triclinic P4S5I2 (space group P1, triclinic)
functional: r2SCAN+D4
calculated density: 2.67 g cm⁻³

CeRuRh2B (space group P4/mmm)
functional: r2SCAN
bulk modulus: 201 GPa

tetragonal NaIr2As2 (space group I4/mmm, tetragonal)
functional: r2SCAN+rVV10
formation energy from the elements: -0.39 eV/atom

diaspore (AlO(OH)) (space group Pnma)
functional: PBE
calculated density: 3.28 g cm⁻³
formation energy ΔE_cp relative to the most competing phases: 7 meV atom⁻¹
cohesive energy (E_coh): 5.26 eV/atom
experiment: density 3.4 g/cm³ (diaspore)

Ni3AgAs2Se2 (space group P-3m1), no spin
functional: r2SCAN
bulk modulus: 108 GPa

SbCl3F6 (space group P2/c)
functional: r2SCAN+D4
total magnetic moment per atom: 0.00 μB per atom

trigonal LiCrS2 (space group P-3m1, trigonal)
functional: HSE06
spin-alignment-induced bandgap narrowing in HSE06: 0.26 eV
HSE06 band gap in the ferromagnetic state: 2.19 eV

rock-salt stannous telluride (space group Fm-3m, cubic)
functional: rev-vdW-DF2
total magnetic moment per atom: 0.00 μB per atom

orthorhombic Li2CuTaSe4 (space group Pma2, orthorhombic)
functional: r2SCAN+rVV10
total magnetic moment per atom: 0.00 μB per atom

CuSiO2F2 (space group Cmcm)
functional: r2SCAN+rVV10
formation energy from the elements: -2.44 eV/atom

orthorhombic BeBrF (space group Pnma, orthorhombic)
functional: r2SCAN+rVV10
vacuum potential step across an isolated monolayer: 0.00 eV

tetragonal ScVCo2Sb2 (space group I-42d, tetragonal)
functional: PBE
V/N: 17.4 Å³/atom

CrSbF8 (space group C2/m)
functional: r2SCAN+U
formation energy from the elements: -2.67 eV/atom

orthorhombic selenious anhydride (space group Ama2, orthorhombic)
functional: r2SCAN+rVV10
rigidity modulus: 17 GPa
modulus of elasticity in tension: 43 GPa

orthorhombic Cu2ThSe4 (space group Cccm, orthorhombic)
functional: r2SCAN+rVV10
V/N: 22.6 Å³/atom

LiPdCrF6 (space group P-31c)
functional: PBE
total magnetic moment per atom: 0.11 μB per atom

hexagonal HfTaV3W (space group P6_3mc, hexagonal)
functional: r2SCAN
total magnetic moment per atom: 0.00 μB per atom

RbTlAu2Br6 (space group Cm), no spin
functional: r2SCAN+rVV10
rigidity modulus: 6 GPa
modulus of elasticity in tension: 17 GPa

ThPt3 (space group Pm-3m)
functional: PBE
total magnetic moment per atom: 0.00 μB per atom

hexagonal BaPtS (space group P6_3/mmc, hexagonal)
functional: r2SCAN
calculated energy gap: 0.00 eV

tetragonal CaMg3Te4 (space group I-42m, tetragonal)
functional: HSEsol
formation energy from the elements: -1.14 eV/atom

rhombohedral NaVSe2 (space group R-3m, rhombohedral)
functional: r2SCAN
calculated density: 4.58 g cm⁻³
formation energy ΔE_cp relative to the most competing phases: 9 meV atom⁻¹
cohesive energy (E_coh): 3.84 eV/atom
experiment: density 4.63 g/cm³ (type II, NaCrS2 type, 300 K, X-ray density, X-ray diffraction)

monoclinic Rb2Li4O3 (space group C2/m, monoclinic)
functional: r2SCAN+rVV10
bulk modulus: 30 GPa

Co2VGa (space group Fm-3m)
functional: PBE
V/N: 12.0 Å³/atom
experiment: volume 12.08 Å³/atom (diffraction)